Simulation summary

We ran PBEsol on BeHgZn2Te4 (P-4m2) and found that its effective mass of electrons is 0.08 mₑ.

We ran HSE12s+SOC on MgSi (Cmcm) and found that its cell volume per atom is 18.6 Å3/atom.

We ran r²SCAN on Ce3GaN (Pm-3m) (remark: doubtful) and found that its speed of sound (longitudinal, polycrystalline) is 4.066 km s⁻¹, its shear sound speed (polycrystalline) is 2.537 km s⁻¹ and its elastic Debye temperature θD is 290.9 K.

We ran TPSS on TiCu (Cmmm) and found that its computed bandgap energy is 0.00 eV.

When YScGa2N4 (P4mm) is calculated with AM05 (remark: doubtful), the direction-averaged hole mass mh (harmonic mean) is 0.393 mₑ.

When ordered W0.5Mo0.5Pt (P4/mmm) (on the lattice of WMoRh2) is calculated with SOGGA (remark: without LO-TO splitting), the highest optical phonon frequency at Γ is 254 cm⁻¹.

We ran r²SCAN on zinc-blende ZnSe (F-43m) (+3% uniaxial strain along [110]) and found that its strain energy per atom is 4.793 meV per atom and its uniaxial stress (+ tensile, − compressive) is 2.294 GPa.

We ran HISS on Zn2GeO4 (Imma) and found that its computed direct band gap is 4.594 eV. As measured, Zn2GeO4 (R-3) has a band gap of 4.4 eV (powder, diffuse reflectance).

When CsLiGeF6 (P312) is calculated with SevenNet-l3i5 (machine-learned potential), the shear modulus (VRH average) is 12.31 GPa, the Hill-averaged Young's modulus is 31.90 GPa, the C11 is 44.77 GPa, the C12 is 18.61 GPa, the C13 is 15.45 GPa and the C33 is 45.67 GPa.

We ran rVV10 on AuIn2SbTe2 (I-4m2) and found that its cell volume per atom is 35.6 Å3/atom.

When YNbO4 (Cmmm) is calculated with RPA@r²SCAN, the formation energy is -3.21 eV per atom.

We ran PET-OMat-S+D3(BJ) (machine-learned potential) on Zr3S2Se4 (R3) and found that its cell volume per atom is 23.6 Å3/atom.

We ran PET-OMAD-S (machine-learned potential) on Nb8Ni3Ru (C2/m) (-3% biaxial strain in the (001) plane, other dimensions held) and found that its lowest zone-centre optic mode frequency (negative when imaginary) is 62.35 cm⁻¹.

When SrMg2AsP (P-3m1) (2 + 2 superlattice) is calculated with HSE06, the computed bandgap energy is 1.94 eV.

We ran optB88-vdW on ReWSe3Te (P3m1) and found that its cell volume per atom is 22.3 Å3/atom.

When SrWF6 (P312) is calculated with PBEsol, the formation energy is -2.83 eV per atom.